When Sr2TiNbO6 (P4/mmm) (+1.5% biaxial strain in the (001) plane) is calculated with PBEsol, the perpendicular strain ε<sub>⊥</sub> along the (001) normal is -0.750 %.

We ran PW91 on Al<sub>2</sub>S<sub>3</sub> (Cc) and found that its calculated lowest direct bandgap is 2.858 eV. Experiment gives Al2S3 (α, P61) a band gap of 4.1 eV (300 K).

When HfZr<sub>2</sub>SnS<sub>8</sub> (C2/m) (-1.5% equibiaxial strain in (001)) is calculated with PET-OMAD-S+D3(BJ) (machine-learned potential), the E(ε) − E(0) is 3.426 meV atom⁻¹ and the mean biaxial stress (tension positive) is -1.774 GPa.

When InAl3NAs3 (Cm) (+3% biaxial strain in the (001) plane) is calculated with PBEsol+D3(BJ), the calculated lowest direct bandgap is 0.536 eV.

When CsO$_{6}$Sn$_{2}$Y (I$\bar{4}$2m) is calculated with MACE-MPA-0 (machine-learned potential), the V/N is 14.0 Å^3/atom.

We ran PBE on cubic CsPbBr<sub>3</sub> (Pm-3m) and found that its V/N is 43.9 Å^3/atom. Measurements on CsPbBr3 (Pm-3m) find a volume of 40.45 Å³/atom (diffraction).

We ran SevenNet-l3i5 (machine-learned potential) on hexagonal NiS (remark: without LO-TO splitting) and found that its highest Γ-point phonon frequency is 299 cm^-1. As measured, NiS (R3m) has a highest zone-centre phonon of 370 cm⁻¹ (Raman).

We ran LDA on Sr<sub>2</sub>PbTiO<sub>6</sub> (I4/m) and found that its CBM effective mass is 0.40 m0.

When Bi<sub>4</sub>PO<sub>4</sub>Cl (C2/m) is calculated with MACE-MPA-0 (machine-learned potential), the bulk elastic modulus is 44 GPa.

When BaPbZr<sub>2</sub>O<sub>6</sub> (Amm2) is calculated with MACE-MPA-0+D3(BJ) (machine-learned potential), the V/N is 15.1 Å^3/atom.

When ZrNb5N6 (Cmmm) is calculated with PBE, the V/N is 11.0 Å^3/atom.

When Mn2AlB2 MAB phase (Cmmm) (spins alternating (001) planes) is calculated with LDA (remark: doubtful: it includes the strain energy of another functional's geometry), the E − E<sub>FM</sub> (FM-initialized reference) is -8.77 meV per Mn atom.